With DFT-r2SCAN, we obtain for Ba2GaSe3 (P2_1/c, monoclinic) a mean atomic volume of 35 Å³ per atom.

Calculations on Sr3Ta3Ni4 (Pbcm) with DFT-r2SCAN yield a mean atomic volume of 25 Å³ per atom.

With DFT-r2SCAN, we obtain for HfNi2N (Cmcm) a mean atomic volume of 11 Å³ per atom.

With DFT-r2SCAN, we obtain for Ca3NbO5 (P2_1/c, monoclinic) a mean atomic volume of 13 Å³ per atom.

With r2SCAN+rVV10, we obtain for Cu2ReCl6 (P-31c, trigonal) a mean atomic volume of 22 Å³ per atom.

Calculations on MnMoO4 (I4_1md, tetragonal) with DFT-r2SCAN yield a mean atomic volume of 11 Å³ per atom. Experimentally, MnMoO4 (C2/m) has a volume of 14.23 Å³/atom (diffraction).

With DFT-r2SCAN, we obtain for SnGe (F-43m, cubic) a mean atomic volume of 29 Å³ per atom.

With DFT-r2SCAN, we obtain for RuCu3Si3 (P-1, triclinic) a mean atomic volume of 13 Å³ per atom.